Calculated properties

compound; space group; case; method; remark; result; experimental value
Sc2Pb; -; (10-10) film, about 9 Å thick, with Hf for the outermost Sc; DFT-PBEsol; -; computed E_gap 0.00 eV; -
PbF2 (lead(II) fluoride); P4_12_12; (001) slab, film thickness 6.0 Å; r²SCAN+D3(BJ); -; computed E_gap 4.57 eV; bulk PbF2 (Fm-3m): band gap = 5.84 eV (298 K, reflectance)
WMo3; R-3m; -; rSCAN; -; "DOS near EF (about ±0.2 eV) 0.531 states/eV per atom; average band velocity magnitude at EF 8.040 10⁵ m/s"; -
AuCu2Sn; Ama2; -; SevenNet-l3i5 (machine-learned potential); doubtful: it relaxed to a cell whose proportions differ from the given one's by over 8%; cell volume per atom 16.8 Å³ per atom; -
ZrMo2S6; Cm; -; GFN1-xTB (tight binding); -; computed E_gap 0.00 eV; -
MgH4ZnO4; -; V_{O}^{0} (2-fold site) in a sheet, 20-site supercell; DFT (LDA); doubtful; EA 1.29 eV; -
NbSSe; -; 2D sheet; DFT-PBEsol; doubtful; electron work function 5.68 eV; -
CdGeN2 (cadmium germanium nitride); P3m1; C_{N} (next to 1 Ge), 12.5% C-doped; PBE+rVV10L; -; DOS near EF (about ±0.4 eV) 0.197 states/eV per atom; -
CaMn2PAs; P3m1; Sr_{Ca}, 1 out of 6; DFT-r2SCAN; doubtful: it relaxed to a cell whose proportions differ from the given one's by over 8%; "DOS near EF (about ±0.4 eV) 0.310 states/eV per atom; spin polarisation near the Fermi level -21.88 %; cell spin magnetic moment 58.5 μB; maximum site-projected spin moment 4.247 μB"; -
CuFeTi2O6; R3; Ga_{Ti} (site 2 of 2), 1 out of 8; DFT-PBE; doubtful: it includes the strain energy of another functional's geometry; ΔE_sub 4.80 eV; -
SnSi3; P2_1/m; -; DFT (LDA); -; cell volume per atom 22.3 Å³ per atom; -
Ba2Sr2Hf3ZrO12; P4mm; -; DFT-PBEsol; -; heat of formation -3.44 eV per atom; -